Within LAK, MnP-type FeAs (remark: doubtful) is found to have a near-Fermi-level density of states (DOS, window half-width ≈ 0.2 eV) of 0.073 states/eV per atom.
Within LDA, monoclinic RuCoAl2 [P21, No. 4] (+3% (100) biaxial strain, out-of-plane dimension fixed) is found to have a near-Fermi-level density of states (DOS, window half-width ≈ 0.2 eV) of 0.866 states/eV per atom, an E_strained − E_unstrained of 29.56 meV per atom and a mean biaxial stress (tension positive) of 11.77 GPa.
Within GGA-PBE, β′-ZnAg [Pm-3m, No. 221] is found to have a near-Fermi-level density of states (DOS, window half-width ≈ 0.2 eV) of 0.250 states/eV per atom, an avg. Fermi velocity v_F of 14.02 10⁵ m/s, a polycrystalline shear modulus in the Voigt-Reuss-Hill approximation of 22.91 GPa, a Hill-averaged Young's modulus of 63.49 GPa, a C11 of 99.09 GPa and a C12 of 89.19 GPa. As measured, it has a C11 of 101.9 GPa (ultrasonic pulse-echo data of Matsuo 1980).
Within r²SCAN, monoclinic Nb4W3Mo [Pm, No. 6] (biaxial ε_∥ = -1.5%, (001) plane) is found to have a near-Fermi-level density of states (DOS, window half-width ≈ 0.2 eV) of 0.594 states/eV per atom, an E_strained − E_unstrained of 6.170 meV per atom and a mean biaxial stress (tension positive) of -4.020 GPa.
tetragonal SiGe [I-4m2, No. 119] was studied in r²SCAN, where its near-Fermi-level density of states (DOS, window half-width ≈ 0.2 eV) equals 0.341 states/eV per atom and its avg. Fermi velocity v_F equals 13.64 10⁵ m/s.
Mg4VN4 [P-43m] (-1.2% biaxial strain in the (001) plane) was studied in r2SCAN+rVV10, where its near-Fermi-level density of states (DOS, window half-width ≈ 0.2 eV) equals 0.306 states/eV per atom, its spin polarisation in the vicinity of the Fermi level equals 100 % and its maximum local spin moment equals 1.095 μ_B.
Within r²SCAN, orthorhombic VCr2MoN4 [Pmm2, No. 25] is found to have a near-Fermi-level density of states (DOS, window half-width ≈ 0.2 eV) of 0.508 states/eV per atom.
hexagonal LaAg2 [P6/mmm, No. 191] was studied in GGA-PBEsol, where its near-Fermi-level density of states (DOS, window half-width ≈ 0.2 eV) equals 0.887 states/eV per atom and its avg. Fermi velocity v_F equals 4.061 10⁵ m/s.